{"formula": "Sr2SiO4", "sg": "Fddd", "xc": "MS0", "average volume per atom [A^3/atom]": 15}
{"formula": "Y2Co2CSi2", "sg": "C2/m", "case": "external pressure of 1.5 GPa", "xc": "PET-OMat-S (machine-learned potential)", "remark": "without LO-TO splitting", "highest phonon wavenumber at q = 0 (without LO–TO splitting) [cm-1]": 865}
{"formula": "K2Ca2SbBi", "sg": "P4mm", "xc": "HISS+SOC", "frequency of the lowest Γ-point optical mode (negative values denote imaginary frequencies) [cm-1]": 46.73}
{"formula": "GaAl3N4", "sg": "R-3m", "measured": "Al0.75Ga0.25N (alloy, P63mc): electron mobility = 26 cm²/(V s) (film, doped, 5.6e+18 carriers per cm³, 295 K, Hall mobility, Hall effect), electron mobility = 26 cm²/(V s) (film, 5.6e+18 carriers per cm³, n-type, Si-doped)", "xc": "PBEsol on HSE06 bands + spin-orbit coupling", "mean mobility of electrons over crystal directions at 300 K [cm²/Vs]": 471.0, "basal-plane electron mobility at 300 K [cm²/Vs]": 476.7, "300 K electron mobility along the crystallographic c-axis [cm²/Vs]": 459.6}
{"formula": "Ra2YMoO6", "sg": "Fm-3m", "case": "(001) plane strained biaxially by +0.75%", "xc": "r2SCAN", "ρ [g/cm^3]": 7.913, "mean nearest-neighbour distance [Å]": 2.212, "shortest Ra–neighbor distance in the first coordination shell [Å]": 3.005, "longest Ra bond length in the first coordination shell [Å]": 3.022, "strain along the (001) plane normal [%]": -0.429}
{"formula": "Sn3Ge2C", "sg": "I-4m2", "case": "+2% [001] uniaxial strain", "xc": "PET-OMAD-S (machine-learned potential)", "frequency of the lowest Γ-point optical mode (negative values denote imaginary frequencies) [cm-1]": 43.36}
{"formula": "Cd4Zn2Se5Te", "sg": "P3m1", "xc": "PET-OMat-S (machine-learned potential)", "frequency of the lowest Γ-point optical mode (negative values denote imaginary frequencies) [cm-1]": 22.05}
{"formula": "CdGa2Te4", "sg": "P-42m", "measured": "CdGa2Te4 (I-4): volume = 31.32 Å³/atom (diffraction)", "xc": "PET-MAD-S 1.6 (machine-learned potential)", "average volume per atom [A^3/atom]": 33}
{"formula": "SrPdSb", "sg": "P-6m2", "xc": "SCAN", "average volume per atom [A^3/atom]": 27}
{"formula": "La3LuLi4O4", "sg": "I4mm", "xc": "r2SCAN+D3(BJ)", "average volume per atom [A^3/atom]": 23}
{"formula": "TiNiAl2", "sg": "P4/mmm", "xc": "LDA", "average volume per atom [A^3/atom]": 13}
{"formula": "MgCd7SSe7", "sg": "P3m1", "xc": "HSE06", "calculated minimum direct band gap [eV]": 1.707}